Computed values

DFT (PBEsol) predicts that RuRh4Al5 (P4/mmm) has a cell volume per atom of 13.1 Å³/atom.
mBEEF gives ZrHg (P4/mmm, tetragonal) a cell volume per atom of 20.9 Å³/atom. When it is measured, the volume is 20.65 Å³/atom (diffraction).
DFT (r2SCAN) predicts that Sr₃CaGe₂S₈ (C2, monoclinic) has a cell volume per atom of 27.2 Å³/atom.
DFT (r2SCAN) gives La₂Sc₂N₂O₃ (Cm, monoclinic) a cell volume per atom of 15.8 Å³/atom.
DFT (r2SCAN) gives Ta₅Se₄ (I4/m, tetragonal) a cell volume per atom of 18.6 Å³/atom.
DFT (PBEsol) gives AlGaSb2O8 (P2) a cell volume per atom of 10.4 Å³/atom.
DFT (PBEsol) predicts that Y₄InSe₃ (I4/mmm, tetragonal) has a cell volume per atom of 24.5 Å³/atom.
DFT (r2SCAN) predicts that Ti₃Ru₄Al (Fmmm, orthorhombic) has a cell volume per atom of 14.1 Å³/atom.
DFT (PBEsol) predicts that Rh₄Ni (I4/mmm, tetragonal) has a cell volume per atom of 12.9 Å³/atom.
r2SCAN+rVV10 gives Sn₃Pt₂S₁₀ (C2/m, monoclinic) a cell volume per atom of 21.9 Å³/atom.
DFT (PBEsol) gives CsAgSnCl6 (P312) a cell volume per atom of 33.4 Å³/atom.
DFT (r2SCAN) gives Hf4Si3Ge (Pm-3m) a cell volume per atom of 19.2 Å³/atom.
MACE-MPA-0+D3(BJ) (machine-learned potential) predicts that Ag2Se3STa2O14 (Pm) has a cell volume per atom of 14.4 Å³/atom.
DFT (r2SCAN) predicts that Nb₄PdPt₃Ge₄ (Pm, monoclinic) has a cell volume per atom of 16.0 Å³/atom.
DFT (r2SCAN) gives Ca₂PoTe (P4/mmm, tetragonal) a cell volume per atom of 33.8 Å³/atom.
MS0 predicts that K₂SCl₆ (Fm3̄m, cubic) has a cell volume per atom of 26.2 Å³/atom.